DFT results

r2SCAN+rVV10 run on Ta2Ni3PdAu2 [I212121] finished: calculated energy band gap = 0.00 eV
PET-MAD-S 1.6 (machine-learned potential) run on In2AlB2N5 [Cm, no. 8] (remark: without LO-TO splitting) finished: top zone-centre optical mode = 1048 cm⁻¹
r2SCAN run on Hf4N [Cmce, no. 64], at 5 GPa finished: a-axis length = 6.312 Å, b-axis lattice constant = 11.11 Å, c lattice constant = 5.081 Å, ρ_calc = 13.57 g/cm3, mean nearest-neighbour (NN) spacing = 2.202 Å, minimum distance from N to its nearest neighbors = 2.195 Å
HSE06 run on NiO [R-3m], -0.75% uniaxial strain along [1-100] (remark: doubtful) finished: effective mass of electrons = 0.98 m0
PET-MAD-S 1.6 (machine-learned potential) run on Ca2Pd6B [Fm-3m, no. 225] finished: shear modulus (VRH average) = 42.45 GPa, E_Hill = 113.1 GPa, C11 = 167.6 GPa, C12 = 84.76 GPa, C44 = 43.13 GPa, VRH Poisson's ratio = 0.332
HISS run on Ti4CoNiAl5 [Pm, no. 6], -3% biaxial strain in the (010) plane, other dimensions held finished: density of states within about 0.4 eV of the Fermi energy = 0.315 states/eV per atom, strain-induced change in total energy = 30.79 meV per atom, mean in-plane stress (negative in compression) = -11.78 GPa
PBEsol run on cubic Laves phase YCo2 [Fd-3m], -1.6% biaxial strain in the (111) plane finished: calculated energy band gap = 0.00 eV; vs lab value: unstrained YCo2 (Fd-3m): band gap = 0 eV (a metal, no gap)
r2SCAN run on TaBi2 [Pnma, no. 62] finished: density of states within about 0.4 eV of the Fermi energy = 0.671 states/eV per atom